DFT results

Task: estimate the DFT-PBE result for Tl incorporated on the Cd sublattice (TlCd) in CdLiPO$_4$ (#5) (+1.6% (110) epitaxial strain, dopant fraction 1/5).
Answer: a-axis lattice constant 7.097 Å, length of lattice vector b 7.728 Å, cell parameter along the c axis 5.068 Å, mean dopant-site bond length (CN = 4) 2.421 Å and relative change in mean atomic volume 1.353 %

Task: estimate the DFT-PBE result for TiVO$_4$ (#65).
Answer: a-axis lattice constant 6.518 Å, length of lattice vector b 6.577 Å, cell parameter along the c axis 2.906 Å, density ρ 4.340 g/cm³, mean nearest-neighbor separation 1.937 Å and shortest nearest-neighbor distance 1.928 Å

Q: What does DFT-PBEsol give for Fe2P-type Pt$_2$Ge?
A: The a-axis lattice constant is 6.786 Å, the cell parameter along the c axis is 3.432 Å, the density ρ is 16.84 g/cm³, the mean nearest-neighbor separation is 2.484 Å and the average distance between Ge and its 9 nearest neighbours is 2.618 Å.
In the lab, it shows a = 6.68, c = 3.53 Å (Fe2P type).

Task: estimate the PBE+D3(BJ) result for NbWS4 (P-6m2).
Answer: a-axis lattice constant 3.224 Å and cell parameter along the c axis 11.99 Å

Q: What does DFT (LDA) give for a (100)-oriented film of strontium monosilicide (SrSi) (approximately 9 Å thick)?
A: The a-axis lattice constant is 3.968 Å, the length of lattice vector b is 11.15 Å, the mean nearest-neighbor separation is 2.783 Å and the out-of-plane distance between the outermost atoms is 7.297 Å.

Q: What does DFT-PBE give for cubic boron monoarsenide (#216)?
A: The a-axis lattice constant is 4.816 Å, the density ρ is 5.096 g/cm³, the mean nearest-neighbor separation is 2.086 Å and the shortest nearest-neighbor distance is 2.086 Å.
Measurements on BAs (F-43m) find a = 4.777 Å (cubic, 298 K) and a density of 5.22 g/cm³.

Q: What does DFT-PBEsol give for NiCoTiSi$_6$ (#156)?
A: The a-axis lattice constant is 3.667 Å and the cell parameter along the c axis is 10.76 Å.

Q: What does DFT-PBEsol give for Al$_2$InN$_3$ (#36)?
A: The a-axis lattice constant is 9.757 Å, the length of lattice vector b is 5.611 Å, the cell parameter along the c axis is 5.208 Å, the density ρ is 4.911 g/cm³, the mean nearest-neighbor separation is 1.937 Å and the average distance between Al and its 4 nearest neighbours is 1.896 Å.

Q: What does DFT-r2SCAN give for rhombohedral BFO (#161)?
A: The a-axis lattice constant is 5.574 Å and the cell parameter along the c axis is 13.84 Å.
Experimentally, it has a = 5.581, c = 13.876 Å (rhombohedral perovskite, 298 K).

Q: What does DFT-PBE give for Ga incorporated on the As sublattice (GaAs) in ordered Cu$_2$Sb$_{0.5}$As$_{0.5}$ (#99) (substituted fraction x = 1/4)?
A: The a-axis lattice constant is 3.921 Å, the cell parameter along the c axis is 6.081 Å, the mean dopant-site bond length (CN = 9) is 2.678 Å and the relative change in mean atomic volume is -0.309 %.

Task: estimate the DFT-PBE result for Sb substituting for S (site 4 of 4) in 8H-ZnS (P63mc) (4.17% Sb).
Answer: a-axis lattice constant 3.863 Å, cell parameter along the c axis 25.43 Å, mean dopant-site bond length (CN = 4) 2.576 Å and relative change in mean atomic volume 1.741 %

Q: What does DFT-PBEsol give for ordered RuGe$_{0.25}$Si$_{0.75}$ (#146)?
A: The a-axis lattice constant is 6.656 Å and the cell parameter along the c axis is 8.254 Å.

Task: estimate the DFT-PBE result for Sb incorporated on the Si sublattice (SbSi) (site 11 of 13) in Si$_{13}$C$_3$ (#6) (7.69% Sb substitution).
Answer: a-axis lattice constant 6.702 Å, length of lattice vector b 3.515 Å, cell parameter along the c axis 11.85 Å, mean dopant-site bond length (CN = 4) 2.546 Å and relative change in mean atomic volume 6.788 %

Task: estimate the PBE+D3(BJ) result for Se incorporated on the S sublattice (SeS) in BiSbSTe$_2$ (#160) (substituted fraction x = 1/7).
Answer: a-axis lattice constant 4.201 Å, cell parameter along the c axis 29.19 Å, mean dopant-site bond length (CN = 6) 3.005 Å and relative change in mean atomic volume 0.536 %

Q: What does DFT-PBE give for Zn substituting for Ga in GaAlPSb (P3m1) (1 in 9)?
A: The a-axis lattice constant is 4.099 Å, the cell parameter along the c axis is 6.859 Å, the mean dopant-site bond length (CN = 4) is 2.530 Å and the relative change in mean atomic volume is -0.597 %.

Task: estimate the DFT-PBEsol result for PtRuMn$_2$P$_2$ (#31).
Answer: a-axis lattice constant 3.631 Å, length of lattice vector b 6.098 Å, cell parameter along the c axis 7.083 Å, density ρ 9.909 g/cm³, mean nearest-neighbor separation 2.321 Å and shortest nearest-neighbor distance 2.262 Å

Task: estimate the DFT-PBEsol result for Ge incorporated on the Al sublattice (GeAl) in ordered InGa$_{0.5}$Al$_{0.5}$O$_3$ (#146) (substituted fraction x = 1/4).
Answer: a-axis lattice constant 5.242 Å, cell parameter along the c axis 13.63 Å, mean dopant-site bond length (CN = 6) 1.941 Å and relative change in mean atomic volume 1.579 %

Task: estimate the DFT-PBEsol result for Mo incorporated on the Nb sublattice (MoNb) in Al$_3$Nb$_2$Hf$_3$ (#193) (substituted fraction x = 1/8).
Answer: a-axis lattice constant 8.000 Å, cell parameter along the c axis 5.273 Å, mean dopant-site bond length (CN = 8) 2.700 Å and relative change in mean atomic volume -0.579 %

Q: What does DFT-PBE give for Cl substituting for N (next to 4 Hf and 2 Zr) in HfZrN2 (P-1) (1 in 16)?
A: The a-axis lattice constant is 3.266 Å, the length of lattice vector b is 5.650 Å, the cell parameter along the c axis is 5.671 Å, the mean dopant-site bond length (CN = 6) is 2.547 Å and the relative change in mean atomic volume is 3.192 %.

Task: estimate the PBE+D3(BJ) result for Cd2ZnCl6 (C2/m).
Answer: a-axis lattice constant 6.508 Å, length of lattice vector b 11.28 Å, cell parameter along the c axis 6.213 Å, density ρ 3.906 g/cm³, mean nearest-neighbor separation 2.522 Å and angle between the a and c axes of the conventional cell 110.4 °

Q: What does DFT-r2SCAN give for BaSrZr2O6 (Imm2)?
A: The a-axis lattice constant is 5.893 Å, the length of lattice vector b is 8.291 Å and the cell parameter along the c axis is 5.906 Å.

Q: What does DFT-PBEsol give for W incorporated on the Hf sublattice (WHf) in Zr$_3$HfC$_3$N (#160) (substituted fraction x = 1/4)?
A: The a-axis lattice constant is 3.265 Å, the cell parameter along the c axis is 31.95 Å, the mean dopant-site bond length (CN = 6) is 2.234 Å and the relative change in mean atomic volume is -1.020 %.

Task: estimate the DFT-PBEsol result for P substituting for Ge in GeSi5 (P-1) (1 in 4).
Answer: a-axis lattice constant 3.866 Å, length of lattice vector b 6.685 Å, cell parameter along the c axis 10.15 Å, mean dopant-site bond length (CN = 4) 2.357 Å and relative change in mean atomic volume -1.512 %

Task: estimate the DFT-PBEsol result for Sn3GeSi2N8 (Pm).
Answer: a-axis lattice constant 8.233 Å, length of lattice vector b 3.176 Å and cell parameter along the c axis 8.263 Å

Q: What does DFT-PBE give for CoVSi (#216)?
A: The a-axis lattice constant is 5.419 Å, the density ρ is 5.759 g/cm³, the mean nearest-neighbor separation is 2.346 Å and the shortest nearest-neighbor distance is 2.346 Å.

Q: What does DFT-PBEsol give for Al incorporated on the Zn sublattice (AlZn) (site 1 of 3) in ordered Hg$_{0.25}$Zn$_{0.75}$S (#6) (biaxial ε$_∥$ = +2% in (010) ∥ {11-20}_hex of the parent lattice, 8.33% Al-doped)?
A: The a-axis lattice constant is 6.490 Å, the length of lattice vector b is 3.811 Å, the cell parameter along the c axis is 6.861 Å, the mean dopant-site bond length (CN = 4) is 2.316 Å and the relative change in mean atomic volume is 0.690 %.

Q: What does DFT-PBE give for Al$_3$Zr$_{10}$Sb$_3$ (#189)?
A: The a-axis lattice constant is 8.381 Å and the cell parameter along the c axis is 5.728 Å.

Q: What does DFT-PBE give for In incorporated on the Mg sublattice (InMg) in Hf$_2$MgCaP$_4$ (#123) (substituted fraction x = 1/8)?
A: The a-axis lattice constant is 5.390 Å, the cell parameter along the c axis is 5.362 Å, the mean dopant-site bond length (CN = 6) is 2.713 Å and the relative change in mean atomic volume is 0.422 %.

Q: What does DFT-PBEsol give for Ba2PtAuAs2 (P-6m2)?
A: The a-axis lattice constant is 4.399 Å, the cell parameter along the c axis is 9.373 Å, the density ρ is 8.633 g/cm³, the mean nearest-neighbor separation is 2.827 Å and the shortest nearest-neighbor distance is 2.540 Å.

Q: What does DFT-PBEsol give for Pb incorporated on the In sublattice (PbIn) in InSc$_2$N$_3$ (#12) (16.7% Pb substitution)?
A: The a-axis lattice constant is 10.63 Å, the length of lattice vector b is 3.232 Å, the cell parameter along the c axis is 9.108 Å, the mean dopant-site bond length (CN = 6) is 2.392 Å and the relative change in mean atomic volume is 1.430 %.

Q: What does r2SCAN+D3(BJ) give for P substituting for S in demicheleite-(Cl) (BiSCl) (Pnma) (12.5% P)?
A: The a-axis lattice constant is 7.757 Å, the length of lattice vector b is 3.994 Å, the cell parameter along the c axis is 10.01 Å, the mean dopant-site bond length (CN = 3) is 2.682 Å and the relative change in mean atomic volume is 0.304 %.

Task: estimate the rev-vdW-DF2 result for manganese thiophosphate (MnPS$_3$) (#12) (remark: not the ground state).
Answer: a-axis lattice constant 6.014 Å, length of lattice vector b 10.41 Å, cell parameter along the c axis 6.700 Å, density ρ 3.022 g/cm³, mean nearest-neighbor separation 2.154 Å and angle between the a and c axes of the conventional cell 107.4 °
Experiment gives it a = 6.05, b = 10.52, c = 6.8 Å (monoclinic layered, powder, 300 K, diffraction, on the paper's own axes).